Calculations on In substituting for Fe in Rb3FeO3 (C2/m) (1 in 4) with GGA-PBEsol yield a ΔE_sub of 0.08 eV. Calculations on the point defect As_Si in GeSi₂Ti₅ (Fmmm) (1 in 8) with PET-OMat-S (machine-learned potential) yield a ΔE_sub of -0.37 eV. With r²SCAN, we obtain for the point defect O_N in Ca₄NSn₂ (I4₁/amd) (1 in 4) an average DOS within approximately ±0.4 eV of the Fermi level of 0.456 states/eV per atom. Calculations on CuV₂O₆ (copper(II) metavanadate) (P1̄) with WC yield a largest on-site spin moment of 0.522 μ_B. Experiment gives it an ordered moment of 0.72 μB (triclinic, for Cu, 0 K, powder neutron diffraction with NMR extrapolation). Calculations on BiCLa₃ (Pm3̄m) with SOGGA yield a volume of 27.0 Å^3/atom. Calculations on the point defect In_Ag× (site 1 of 4) in Ag₃GaIn₂Se₆ (C2) (24-atom cell, from the pure elements) with r²SCAN yield an energy of formation of 0.77 eV. Calculations on the point defect Va_Al× (site 3 of 3) in Al₅Fe₃ (P4/mmm) (32-atom cell) with r²SCAN (remark: doubtful) yield an average DOS within approximately ±0.4 eV of the Fermi level of 0.434 states/eV per atom, an electron spin polarization in an energy window around E_F of -28.41 %, a net spin magnetic moment per cell of 9.915 μ_B and a largest on-site spin moment of 1.962 μ_B. With r2SCAN+D3(BJ), we obtain for an atomically thin sheet of S₈Sn₂TiV (P2/m) (2 layers) (remark: doubtful: the cells may differ in a second way, such as a distortion that only some of them made, so their differences needn't come from the stated change) a work function of 6.25 eV. Calculations on the (100) surface of GaNO₂Zn₂ (Cmc2₁) (9.6 Å film) with DFT-LDA yield an ionization potential (IP) of 5.91 eV. With r²SCAN, we obtain for Cs₂K₂P₃SbZn₄ (Cm) an E_form of -0.52 eV atom⁻¹. Calculations on the (112̄0) surface of HfNZr (P3m1) (14.5 Å film) with r²SCAN yield a work function of 3.06 eV. With r2SCAN+D3(BJ)-ATM, we obtain for the (001) surface of Mg₂GeO₄ (magnesium orthogermanate) (Fddd) (13.5 Å film) an EA of 3.37 eV. Calculations on a neutral Cu interstitial in Si11C (P-4m2) (48-atom cell, Si-rich) with vdW-DF3-opt2 (remark: doubtful: it includes the strain energy of another functional's geometry) yield an energy of formation of 1.62 eV. Calculations on CuGeMn₂O₆ (R3) with r²SCAN yield an E_form of -1.72 eV atom⁻¹. Calculations on the point defect C_Se in B1 scandium monoselenide (1 in 16) with HSE yield a ΔE_sub of 0.88 eV. With PET-OMAD-S (machine-learned potential), we obtain for NaLuSe2 (R-3m) a volume of 24.3 Å^3/atom. Calculations on the (100) surface of CaMgIn (P4/nmm) (8.9 Å film) with HISS yield a work function of 3.24 eV. With HSE, we obtain for ZrMo₂O₈ (zirconium(IV) molybdate) (C2/m) a calculated band gap of 4.12 eV. Calculations on VCo2NiSi5 (P3m1) with HSE (remark: doubtful: it includes the strain energy of another functional's geometry) yield an E_form of -0.34 eV atom⁻¹. With HSE, we obtain for the (010) surface of CdGePAs (Cc) (16.5 Å film) a calculated band gap of 1.35 eV. With PBE0, we obtain for the point defect Ir_Pd (6-fold site) in MgO₆Pd₃ (Cmmm) (1 in 12) a calculated largest gap near E_F of 1.889 eV, a calculated E_gap (HOMO-LUMO) of 1.889 eV, a net spin magnetic moment per cell of 1 μ_B and a largest on-site spin moment of 0.712 μ_B. With MACE-MPA-0 (machine-learned potential), we obtain for the point defect Ti_Hf× in Hf₂Se₁₀TiV₂ (P3̄m1) (45-atom cell, from the pure elements) (remark: doubtful: it includes the strain energy of another functional's geometry) an energy of formation of 0.54 eV. With rVV10, we obtain for an atomically thin sheet of AsBiSe₃ (R3m) (2 layers) an ionization potential (IP) of 5.67 eV. With HSE, we obtain for the (112̄0) surface of Co₃FePd₂ (P3m1) (5.2 Å film) (remark: doubtful) a work function of 4.22 eV. With HSE03, we obtain for SSe₃Te₂Zr₃ (Cm) a calculated band gap of 0.19 eV. Calculations on the (010) surface of CsMgTe₂Tl (C2/m) (7.0 Å film) with GGA-PBEsol yield a mean NN distance of 3.000 Å, a film thickness measured between the outermost atomic centers of 5.488 Å and a shortest interatomic distance of 2.729 Å. Calculations on AsS2 (P-3m1) with r2SCAN+D3(BJ) yield an average DOS within approximately ±0.4 eV of the Fermi level of 0.422 states/eV per atom. Calculations on the point defect Hg_Cd× (site 2 of 4) in Cd₄HgMgS₆ (Cm) (36-atom cell) with HSE yield a calculated largest gap near E_F of 1.999 eV and a calculated E_gap (HOMO-LUMO) of 1.999 eV. With HSE, we obtain for the point defect Ti_W in Ta₃W (P4/mmm) (1 in 8) a ΔE_sub of 0.19 eV. Calculations on Ge₂SeTe (P2/m) with r2SCAN+rVV10 (remark: doubtful: it includes the strain energy of another functional's geometry) yield a mixing enthalpy with respect to R3̄m GeTe and R3̄m GeSe of 7.470 meV/atom. With GGA-PBEsol, we obtain for the (100) surface of CrP (chromium(III) phosphide) (I4₁md) (6.0 Å film) (remark: doubtful) an average DOS within approximately ±0.2 eV of the Fermi level of 0.720 states/eV per atom, an electron spin polarization in an energy window around E_F of -8.75 % and a largest on-site spin moment of 2.343 μ_B. With B1WC, we obtain for Ba₄PS₇Te₂ (Cm) (middle pair) a calculated largest gap near E_F of 2.268 eV and a calculated E_gap (HOMO-LUMO) of 2.268 eV.